Simulation summary

MgZn4O5 in I-4 by LDA => average electron effective mass 0.21 m_e
Ca2SnSe3 in P-3m1 by MVS => direction-averaged hole mass m$_{h}$ (harmonic mean) 0.450 m_e
monoclinic Fe2 Os1 P8 Ru1 in C2/m, +2% uniaxial strain parallel to [001] by r²SCAN => mean atomic volume 13.9 A^3/atom
orthorhombic Au1 La1 Se2 in Pnnm by r²SCAN => E$_{form}$ -1.48 eV/atom
monoclinic Al1 In1 Te3 in P2$_{1}$/m by r2SCAN+D3(BJ) => mean atomic volume 34.9 A^3/atom
famatinite Cu$_{3}$SbS$_{4}$ in I$\bar{4}$2m, +2% uniaxial strain parallel to [100] by r2SCAN+D3(BJ)+SOC => near-Fermi-level density of states (DOS, window half-width ≈ 0.2 eV) 0.138 states/eV per atom, elastic strain energy 1.215 meV per atom, uniaxial stress (tension positive) 1.047 GPa
cubic Mg1 Pd1 Pt1 Si1 in F$\bar{4}$3m by HSE06 => mean atomic volume 14.4 A^3/atom
orthorhombic ordered Cd$_{0.25}$Zn$_{0.75}$Se$_{0.75}$Te$_{0.25}$ in Pmm2, uniaxial strain ∥ [010]: +2.4%, transverse dimensions constant by HSE06 => average nearest-neighbor distance 2.549 Å, shortest center-to-vertex distance in the Cd coordination polyhedron 2.659 Å, distance from cadmium to the furthest atom in its first coordination sphere 2.671 Å
cubic Mg1 O4 Sc2 in Fd$\bar{3}$m by PET-MAD-S 1.6 (machine-learned potential) => mean atomic volume 11.9 A^3/atom
trigonal Ag1 Ga1 Te2 in P3m1 by rVV10 => mean atomic volume 30.7 A^3/atom [experiment: Ag1 Ga1 Te2 (I-42d): volume = 29.51 Å³/atom (diffraction)]
B2 FeSi by LDA (remark: doubtful: the average over energy may be far from the value at the Fermi level itself, and can even change the other way) => near-Fermi-level density of states (DOS, window half-width ≈ 0.4 eV) 0.477 states/eV per atom
trigonal Mo1 Se4 Ta2 Te2 in P3m1, uniaxial strain ∥ [11$\bar{2}$0]: -3.6%, transverse dimensions constant by HSE06 => near-Fermi-level density of states (DOS, window half-width ≈ 0.2 eV) 0.502 states/eV per atom
orthorhombic Ag1 As1 Cs2 in Cmcm by r²SCAN (remark: doubtful) => average electron effective mass 0.41 m_e
Cs3NaMoWO8 in P3m1 by r²SCAN => highest Γ-point phonon frequency of the simulation cell 939.7 1/cm, formation energy referenced to the P$\bar{3}$m1 phases of Cs$_{3}$NaMo$_{2}$O$_{8}$ and Cs$_{3}$NaW$_{2}$O$_{8}$ 0.023 meV per atom
tetragonal Ca3 Pb1 S4 in P4/mmm, pressure: 6 GPa by PBEsol => minimum optical phonon frequency ω$_{min}$ at the Γ point (imaginary modes negative) 48.90 1/cm
Ta4Mo3 in I4/mmm by MACE-MPA-0 (machine-learned potential) => c$_{44}$ 50.61 GPa, Poisson's ratio (Voigt–Reuss–Hill average) 0.368, polycrystalline longitudinal elastic wave velocity v$_{l}$ 5.060 km s⁻¹, transverse acoustic velocity v$_{T}$ in polycrystalline form 2.311 km s⁻¹, Debye temperature from elastic constants 301.4 K
Sr3TiAl2O9 in P-3m1, -1% biaxial strain in the (0001) plane by vdW-DF-cx => near-Fermi-level density of states (DOS, window half-width ≈ 0.4 eV) 0.557 states/eV per atom
tetragonal Bi1 In3 Te4 in I4/mmm by HSE06 (remark: without LO-TO splitting) => highest Γ-point phonon frequency 110 1/cm
tetragonal La1 Mg6 Zr1 in P4/mmm by LDA+SOC => near-Fermi-level density of states (DOS, window half-width ≈ 0.2 eV) 0.609 states/eV per atom
cubic Cl6 Cs2 Rb1 W1 in Fm$\bar{3}$m by PET-MAD-S 1.6 (machine-learned potential) => E$_{form}$ -1.62 eV/atom
tetragonal Mg1 N1 O1 Sc1 in P4/mmm, uniaxial strain ∥ [001]: +2.4%, transverse dimensions constant by WC => elastic strain energy 5.976 meV per atom, uniaxial stress (tension positive) 7.012 GPa
hexagonal Bi1 Se2 Ti1 in P$\bar{6}$m2 by PBEsol => E$_{form}$ -0.82 eV/atom
hexagonal Br3 Rb1 V1 in P6$_{3}$/mmc by HSE03 (remark: not the ground state) => mean atomic volume 32.1 A^3/atom [experiment: volume = 29.85 Å³/atom (diffraction)]
trigonal Ag2 Co1 In1 Pd1 in P3m1, (0001) biaxial strain, ε = +1.6% by TASK => near-Fermi-level density of states (DOS, window half-width ≈ 0.2 eV) 0.487 states/eV per atom, spin polarisation in the vicinity of the Fermi level -31.11 %, maximum site-projected spin moment 2.210 μB
orthorhombic ordered SrZn$_{0.5}$Hg$_{1.5}$Al$_{2}$ in Amm2 by r²SCAN => mean atomic volume 22.7 A^3/atom
cubic La2 Pd1 Pt1 in Fm$\bar{3}$m by OFR2 => calculated band gap 0.00 eV
L12 CrPd$_{3}$ by r2SCAN+SOC (remark: not the ground state) => magnetic moment per atom 0.81 μB/atom
rhombohedral Ir1 Rb1 S2 in R$\bar{3}$m by SOGGA => average electron effective mass 0.35 m_e
hexagonal Sc1 Ti2 Zn6 in P6/mmm by PET-OMat-S (machine-learned potential) => minimum optical phonon frequency ω$_{min}$ at the Γ point (imaginary modes negative) 88.34 1/cm
CsKAuP in P21/m by PBEsol (remark: without LO-TO splitting) => highest Γ-point phonon frequency 311 1/cm
tetragonal Co1 Fe1 Si2 in P4/mmm by SCAN (remark: doubtful: it includes the strain energy of another functional's geometry) => E$_{form}$ -0.43 eV/atom
trigonal As2 Ca1 La1 Pt2 in P$\bar{3}$m1 by optB88-vdW => near-Fermi-level density of states (DOS, window half-width ≈ 0.2 eV) 0.402 states/eV per atom